DFT results

A sheet of Ca2MnI6 (space group P-31m) (2 layers) was studied in HSE06, where its net magnetization equals 0.56 μ_B/atom.
Pd$_{8}$VTi$_{2}$ (space group C2/m) was studied in r2SCAN, where its density of electronic states g(E) within roughly 0.4 eV on either side of the Fermi level equals 0.672 states/eV per atom.
Within r2SCAN, InGa5P4As2 (space group C222) is found to have a unit-cell edge length a of 5.597 Å, a length of lattice vector b of 16.77 Å and a cell parameter along the c axis of 5.601 Å.
Within PBEsol, CrMoNbTa (space group F$\bar{4}$3m) is found to have a V/N of 15.4 Å^3/atom.
Within PBEsol+DMFT, a film, in (100) orientation, of Pt$_{2}$CoZr (film thickness ca. 8 Å, Miller indices {110} in the underlying tetragonal lattice, Ni substitution at the outermost Co positions) is found to have a largest long-lived d-shell local moment in the paramagnetic state of 0.531 μ_B, a maximum equal-time d-shell moment of 1.529 μ_B and a ratio of the quasiparticle effective mass to the band mass of 1.503.
Within HSE06, NiV$_{2}$O$_{6}$ (nickel metavanadate) (space group Amm2) is found to have a V/N of 14.5 Å^3/atom. In experiments on NiV2O6 (P-1), the volume is 10.88 Å³/atom (diffraction).
The (010) surface of BaAuBiSe3 (space group P21/m) (8.5 Å film) was studied in HSE06 (remark: doubtful: the cells may differ in a second way, such as a distortion that only some of them made, so their differences needn't come from the stated change), where its electron affinity χ equals 4.21 eV.
Within r²SCAN+rVV10, the (10-10) surface of Ni3Sn (space group P63/mmc) (4.5 Å film) is found to have a density of electronic states g(E) within roughly 0.2 eV on either side of the Fermi level of 1.636 states/eV per atom.
A (100) slab of LiAs (lithium monoarsenide) (space group P2$_{1}$/c) (10.2 Å thin film) was studied in HSE06, where its electron affinity χ equals 2.71 eV.
Within BEEF-vdW, ordered Ba$_{0.5}$Sr$_{0.5}$Rh$_{3}$Zn$_{2}$ (space group P6/mmm) is found to have a calculated VBM–CBM gap of 0.00 eV.
Within r2SCAN, a Se dopant on a C site in 2H-silicon carbide (space group P6$_{3}$mc) (1 out of 36) is found to have a unit-cell edge length a of 3.093 Å, a cell parameter along the c axis of 5.089 Å, a mean distance between the dopant and its 4 nearest neighbours of 2.292 Å and a relative change in volume per atom of 1.935 %.
A neutral vacancy on the Hf sublattice (site 2 of 2) in NbHf$_{4}$C$_{5}$ (space group C2/m) (30-atom supercell) was studied in PBEsol (remark: doubtful: it relaxed to a cell whose proportions differ from the given one's by over 8%), where its density of electronic states g(E) within roughly 0.4 eV on either side of the Fermi level equals 0.252 states/eV per atom.
Within LDA, a (100) slab of ordered Cd$_{0.6}$Zn$_{0.4}$S (space group C2) (17.9 Å thin film) is found to have an electron affinity χ of 5.11 eV.
Within r2SCAN, a neutral vacancy on the Hf sublattice (6-fold site) in Hf$_{5}$ScSi$_{4}$ (space group P4/m) (40-atom supercell) is found to have a density of electronic states g(E) within roughly 0.4 eV on either side of the Fermi level of 0.667 states/eV per atom.
Within HISS, a (11$\bar{2}$0) slab of PtSrPoO$_{6}$ (space group P312) (10.8 Å thin film) is found to have a calculated minimum direct band gap of 1.762 eV.
α-Ga2O3 (space group R-3c) was studied in r2SCAN, where its V/N equals 9.6 Å^3/atom. Experimentally, Ga2O3 (C2/m) has a volume of 10.44 Å³/atom (273 K, diffraction).